- BiSb3Se3Te3 (Pm), sheet, 2 layers: HSE06@PBE calculated smallest direct gap 0.689 eV
- GeSiCSn (No. 156): RPBE (remark: doubtful: it includes the strain energy of another functional's geometry) energy of formation 0.41 eV/atom
- corundum-type Rh2O3: PBEsol calculated smallest direct gap 0.772 eV; vs experiment: Rh2O3 (III, Pbca): band gap = 1.2 eV
- ordered Hf0.5Ti0.5Si (No. 166), (11-20) surface, film 7.6 angstroms in thickness: PBEsol surface energy 1.95 J/m2
- GaIn2P2As (No. 156), point defect Pb(Ga), 1-in-4 replacement: PBE+D3(BJ) substitution energy 1.51 eV
- InAlPAs (No. 160), point defect Ge(As), 1-in-7 replacement: LDA lattice constant a 4.046 Å, lattice constant c 19.88 Å, mean distance from the doped site to its 4 nearest neighbours 2.474 Å, change in volume per atom 0.250 %
- ZrTi2N3 (No. 164): vdW-DF-cx density of states within about 0.4 eV of the Fermi level 0.384 states/eV per atom
- SnSi2Ge3 (No. 119), (100) surface, 6.1-Å-thick slab passivated with hydrogen: MACE-MPA-0 (machine-learned potential) surface energy relative to the bulk and H2 molecules 0.212 J/m²
- PdPtPb8 (C222): SevenNet-0 (machine-learned potential) energy of formation -0.14 eV/atom
- Nb2GeSe (Imm2), (100) surface, 3.4 Å film: PET-MAD-S 1.6 (machine-learned potential) surface energy 1.44 J/m2
- CdSiN2 (No. 160), (11-20) surface, film 6.3 angstroms in thickness: WC ionization energy 5.18 eV
- HfZr2Se6 (No. 164), point defect Bi(Zr), 1-in-8 replacement: PBEsol (remark: doubtful) net spin moment of the cell 0.000 μB, largest spin moment on one atom 0.000 μB
- La3LuO6 (No. 8), (010) surface, film 3.8 angstroms in thickness: r2SCAN ionization energy 4.33 eV
- WMoGeSi3 (No. 38), point defect Al(Ge), 1-in-6 replacement: PBE density of states within about 0.4 eV of the Fermi level 0.180 states/eV per atom
- SiC (No. 38), point defect H(i)^0, 32-atom supercell at +3% equibiaxial strain in (001) of the ordered lattice, silicon-rich environment: PW91 (remark: doubtful: it includes the strain energy of another functional's geometry) defect formation energy 1.12 eV
- ThCr2Si2-type BaRu2As2 (No. 139): PBE lattice constant a 4.195 Å, lattice constant c 12.33 Å; vs experiment: a = 4.152, c = 12.25 Å (ThCr2Si2-type tetragonal, 300 K, powder XRD)
- Ga2AlAs3 (No. 44), (010) surface, film 18.1 angstroms in thickness: optB88-vdW calculated smallest direct gap 1.094 eV
- PtCu3Al6 (No. 156): optB88-vdW density of states within about 0.4 eV of the Fermi level 0.261 states/eV per atom
- ordered Hf0.8Zr0.2S2, point defect As(S) (site 3 of 3) in a sheet, 10% As doping: PW91 work function 6.25 eV
- ScInN2 (Pmmn), (010) surface, 9.0 Å film: LDA surface energy 1.17 J/m2
- Bi2O2Te, (101)-oriented film, thickness ≈ 8 Å, indices referred to the ordered cell, La substituted for the outermost Bi: PBEsol electron affinity 1.20 eV
- MgIn, (110) film, about 9 Å thick ({100} on the underlying cubic axes): PBEsol lattice constant a 4.370 Å, lattice constant b 4.531 Å, mean distance to the nearest neighbour 3.147 Å, height between the outermost atoms 7.000 Å
- In2PAs (R3m), neutral P vacancy (site 2 of 2), 32-atom cell, from the pure elements: PBE defect formation energy 2.23 eV
- ZrTiGe2Si2 (No. 22), (110) surface, film 4.4 angstroms in thickness: r2SCAN work function 4.33 eV